Computed values

Formula; Symmetry; System; Functional; Remark; Result; measured
ScAlSe3 (scandium aluminum selenide); P3m1; -; rev-vdW-DF2; -; average volume per atom 25 A^3/atom; -
BaCaPb2Ti4O12; Amm2; -; PBE0; doubtful: it includes the strain energy of another functional's geometry; alloy formation enthalpy from the Pmm2 parent compounds BaPbTi2O6 and CaPbTi2O6 -0.433 meV atom⁻¹; -
ferroelectric LiNbO3; R3c; -; GGA-PBEsol; -; "lattice parameter a 5.133 Å; cell length c 13.81 Å; volumetric mass density 4.674 g cm⁻³; average nearest-neighbor distance ⟨dNN⟩ 1.917 Å; average distance from Nb to its 6 nearest neighbors 1.997 Å"; a = 5.15, c = 13.864 Å (single crystal, 298 K, congruent composition), density = 4.644 g/cm³ (trigonal, 293 K)
ordered W0.5Mo0.5Te2; P2_1/m; neutral Mo antisite on the Te site (site 1 of 4), 24-atom cell; rVV10; -; density of electronic states g(E) within roughly 0.4 eV on either side of the Fermi level 0.398 states/eV per atom; -
zinc-blende ZnS; F-43m; (110) surface, 7.7 Å film; GGA-PBE; -; ionisation energy 6.1 eV; ionisation energy = 7.5 eV ((110) face, photoemission)
Sn3PbO4; -; sheet; GGA-PBEsol; doubtful; ionisation energy 5.5 eV; -
Co2PdNi2; I4mm; -; DFT-LDA; -; total magnetic moment per atom 1.0 μB/atom; -
RuCuAl2; P4/mmm; Si substituting for Al, 1 in 16; r2SCAN meta-GGA; -; density of electronic states g(E) within roughly 0.4 eV on either side of the Fermi level 0.272 states/eV per atom; -
Li2AgP; P63/mmc; -; GGA-PBEsol; without LO-TO splitting; highest phonon wavenumber at q = 0 (without LO–TO splitting) 446 1/cm; -
titanium orthosilicate(100) surface; Cmmm; 12.6 Å film; HSE06 hybrid DFT; -; ionisation energy 8.7 eV; -
ZrPtGe (zirconium platinum germanide); F-43m; Co-on-Pt substitution, 1 in 8; GGA-PBEsol; -; "lattice parameter a 6.098 Å; mean dopant-site bond length (CN = 8) 2.541 Å; change in cell volume per atom -1.711 %"; -
HfTaC2; R-3m; neutral H interstitial, 28-atom cell; GGA-PBEsol; -; density of electronic states g(E) within roughly 0.4 eV on either side of the Fermi level 0.260 states/eV per atom; -
Ge2SbAsTe5; P3m1; Si-on-Ge substitution (site 2 of 2), 1 in 8; DFT-LDA; -; computed highest occupied to lowest unoccupied eigenvalue gap 0.031 eV; -
MnFePdNi; P4mm; -; GGA-PBEsol; -; "longitudinal wave speed cL in a polycrystal 5.521 km/s; speed of sound (shear waves, polycrystal) 2.893 km/s; Debye temperature (elastic) 415.4 K"; -
ordered In0.4Ga0.6P(100) surface; Imm2; 6.0 Å film; PBE+D3(BJ); -; CBM depth below vacuum 4.7 eV; -
hafnium monocarbide; -; (001) slab, about 9 Å thick; RPBE; -; work function φ 3.5 eV; -
TaWN2 (tantalum tungsten nitride); P-6m2; O-on-N substitution, 1 in 18; r2SCAN meta-GGA; -; energy of substitution -0.3 eV; -
Heusler TiCo2Sn; -; Ni-on-Co substitution, 12.5% Ni; GGA-PBEsol; -; "density of electronic states g(E) within roughly 0.4 eV on either side of the Fermi level 0.633 states/eV per atom; net spin magnetic moment per cell 6.814 μB; largest atomic spin magnetic moment 1.052 μB"; -
Li4Nb3Mn3Te2O16; Cm; neutral Li vacancy (site 1 of 4), 28-atom cell; r2SCAN meta-GGA; not the ground state; "net spin magnetic moment per cell 15 μB; largest atomic spin magnetic moment 4.060 μB"; -
Ge2Sc2S5; P-3m1; nanosheet, 1 layer; AM05; doubtful: it includes the strain energy of another functional's geometry; formation energy per atom -1.1 eV atom⁻¹; -
CaFCl; P3m1; -; PBE+D3(BJ); -; electron effective mass m* 1.32 m_e; -
chalcopyrite AGS(110) surface; -; 6.1 Å film; GGA-PBE; -; CBM depth below vacuum 4.1 eV; -
hexagonal lanthanum(III) chloride; -; -; PET-OMat-S (machine-learned potential); -; average volume per atom 27 A^3/atom; -
fluorite-type cobalt disilicide(110) surface; Fm-3m; 7.5 Å film; GGA-PBEsol; -; "average nearest-neighbor distance ⟨dNN⟩ 2.289 Å; slab thickness between the outermost nuclei 5.698 Å; minimum distance between any two atoms 2.288 Å"; -
TaW2 intermetallic; Fmmm; (001) surface, 13.5 Å film; GGA-PBE; -; density of electronic states g(E) within roughly 0.2 eV on either side of the Fermi level 0.594 states/eV per atom; -
Hf3ZrSe4Te4; Cm; -; GGA-PBE; -; density of electronic states g(E) within roughly 0.4 eV on either side of the Fermi level 0.226 states/eV per atom; -
Cu5Au4Zn3; P321; -; TPSS; -; density of electronic states g(E) within roughly 0.4 eV on either side of the Fermi level 0.296 states/eV per atom; -
KMgSb; P4/nmm; (100) surface, 14.5 Å film; vdW-DF-cx; -; CBM depth below vacuum 2.2 eV; -
WS2; P63/mmc; sheet, 3 layers; MS2; -; ionisation energy 5.3 eV; WS2 (R3m): ionisation energy = 5.74 eV (film, 1 layer)
Li4Cu2AgAl intermetallic; R-3m; (11-20) surface, 6.4 Å film; GGA-PBEsol; -; surface energy σ 0.9 J/m²; -
Zn3SSe2(10-10) surface; P6_3mc; 10.3 Å film; Stillinger-Weber (force field); -; surface energy σ 0.9 J/m²; -
In2GaAs2Sb(010) surface; Imm2; 6.4 Å film; WC; -; CBM depth below vacuum 4.3 eV; -